First-principles data

Task: estimate the DFT (PBE) result for rhombohedral W₃Mo [R3̄m, no. 166] ((112̄0) in-plane biaxial strain of +1.2%).
Answer: mean atomic volume 16.3 Å³ per atom

Task: estimate the PET-MAD-S 1.6 (machine-learned potential) result for orthorhombic HfZr₃O₈ [Pmmm, no. 47] (at a pressure of 9 GPa).
Answer: mean atomic volume 10.5 Å³ per atom

Q: What does SevenNet-0 (machine-learned potential) give for LiIrGa2 [Fm-3m]?
A: The mean atomic volume is 14.2 Å³ per atom.
As measured, LiIrGa2 (Fm-3m) has a volume of 13.53 Å³/atom (diffraction).

Task: estimate the GFN1-xTB (tight binding) result for monoclinic Ga₃AlAs₃Sb [Cm, no. 8].
Answer: mean atomic volume 24.5 Å³ per atom

Task: estimate the r2SCAN meta-GGA result for cubic TaCd₃ [Pm3̄m, no. 221] ((001) in-plane biaxial strain of -0.5%).
Answer: mean atomic volume 19.3 Å³ per atom

Q: What does DFT-LDA give for rhombohedral GePbCSn [R3m, no. 160]?
A: The mean atomic volume is 23.4 Å³ per atom.

Q: What does PBE+D3(BJ) give for rhombohedral NbSe₂ [R3m, no. 160] (at a pressure of 8 GPa)?
A: The mean atomic volume is 18.8 Å³ per atom.
When NbSe2 (R3m) at ambient pressure is measured, the volume is 21.62 Å³/atom (diffraction).

Task: estimate the EAM (force field) result for MgAg2 [Cmcm].
Answer: mean atomic volume 18.7 Å³ per atom